Simulation summary

Al8N4AsP3 (space group Cm) was studied in PBEsol, where its V/N equals 14.8 Å³ per atom.
Sr2Sc2CuAgTe6 (space group Amm2) was studied in r²SCAN, where its V/N equals 28.8 Å³ per atom.
RbTlS (space group C2/m) was studied in PET-OMat-S+D3(BJ) (machine-learned potential), where its V/N equals 34.8 Å³ per atom.
Within PBEsol, Ca₃Cu₄Ga₄ (space group I4̄3m) is found to have a V/N of 18.6 Å³ per atom.
Within LDA, ordered Mg₀.₇₅Cd₁.₂₅Si (space group P4̄3m) is found to have a V/N of 20.3 Å³ per atom.
Within r²SCAN, W4Ru3Ir (space group Fmm2) is found to have a V/N of 14.8 Å³ per atom.
Within HSE06+D3(BJ), 1T-NbSe2 (space group P-3m1) is found to have a V/N of 19.9 Å³ per atom. When NbSe2 (P-6m2) is measured, the volume is 21.56 Å³/atom (diffraction).
Within SevenNet-l3i5 (machine-learned potential), copper chromium disulfide (space group R3m) is found to have a V/N of 16.4 Å³ per atom. Measurements on it find a volume of 16.35 Å³/atom (300 K, diffraction).
Within r²SCAN, NbMn₄P₂ (space group P4₂/mnm) is found to have a V/N of 11.6 Å³ per atom.
Within MACE-MPA-0 (machine-learned potential), MoPd₅CuAg (space group Fmm2) is found to have a V/N of 15.2 Å³ per atom.
Within PBEsol, Mg₈CuAuO₁₀ (space group P4/m) is found to have a V/N of 9.8 Å³ per atom.
Within r²SCAN, LiPrGe (space group P6̄2m) is found to have a V/N of 22.7 Å³ per atom.
Within PBEsol, In₂Au₄BiSb (space group Pmm2) is found to have a V/N of 23.1 Å³ per atom.
Within PBEsol, AlIn₃PAsSb₂ (space group Amm2) is found to have a V/N of 29.1 Å³ per atom.
Within SevenNet-l3i5 (machine-learned potential), LaAuAs (space group P63/mmc) (remark: doubtful: it relaxed to a cell whose proportions differ from the given one's by over 8%) is found to have a V/N of 24.0 Å³ per atom.
Within MACE-MPA-0 (machine-learned potential), AlGaTiO₅ (space group Cmc2₁) is found to have a V/N of 11.0 Å³ per atom.